optB88-vdW predicts that hcp Sc (space group P63/mmc) (remark: doubtful) has a density of states within about 0.2 eV of the Fermi energy of 1.988 states/eV per atom.
LDA predicts that C15 NaPt2 (space group Fd-3m) (remark: doubtful) has a density of states within about 0.2 eV of the Fermi energy of 0.389 states/eV per atom.
PBEsol gives potassium dichloroiodate (space group R-3m) a min. optical phonon freq. at Γ (imag. as negative) of 18.72 1/cm, an average high-frequency dielectric constant of 3.507, a direction-averaged n(0) of 1.873 and an optical anisotropy Δn (n_e − n_o) of 0.526.
PBEsol gives silica (space group I41/amd) an aggregate shear-wave velocity V_S of 6.392 km s⁻¹ and a Debye temperature (elastic) of 1029 K. As measured, SiO2 (amorphous) has a transverse speed of sound of 3.75 km/s (approximate). As measured, SiO2 (α-quartz, P3121) has a Debye temperature of 558 K (low-temperature limit).
revPBE gives hcp silver (space group P63/mmc) (+3% uniaxial deformation along [1-100], cell otherwise fixed) (remark: doubtful) a strain-induced change in total energy of 6.784 meV per atom.
PBEsol predicts that ZnTe (space group F-43m) (-1.5% biaxial strain in the (110) plane) has an effective mass of electrons of 0.09 mₑ. Experiment gives unstrained ZnTe (F-43m) an electron mass of 0.12 m_e (weighted average over directions).
PBEsol predicts that MgO (space group Fm-3m) has a G_H of 127.7 GPa, a Hill-averaged Young's modulus of 303.0 GPa, an elastic stiffness coefficient c11 of 300.5 GPa, an elastic stiffness coefficient c12 of 91.72 GPa, an elastic stiffness coefficient c44 of 146.0 GPa and a highest zone-center phonon frequency of the computed cell of 540.6 1/cm. In the lab, it shows a shear modulus of 132 GPa (298 K), a Young's modulus of 315 GPa (ceramic, 298 K, typical value), a C11 of 293 GPa (cubic, single crystal, 298 K), a C12 of 93 GPa (periclase, single crystal, 298 K, adiabatic) and a C44 of 155 GPa (rocksalt (cubic periclase), single crystal, 300 K, Brillouin light scattering).
LDA gives L21 GaNi2Ti an elastic stiffness coefficient c44 of 106.0 GPa, an isotropic Poisson ratio (VRH) of 0.367, a polycrystalline longitudinal sound velocity of 5.900 km s⁻¹, an aggregate shear-wave velocity V_S of 2.704 km s⁻¹ and a Debye temperature (elastic) of 397.2 K.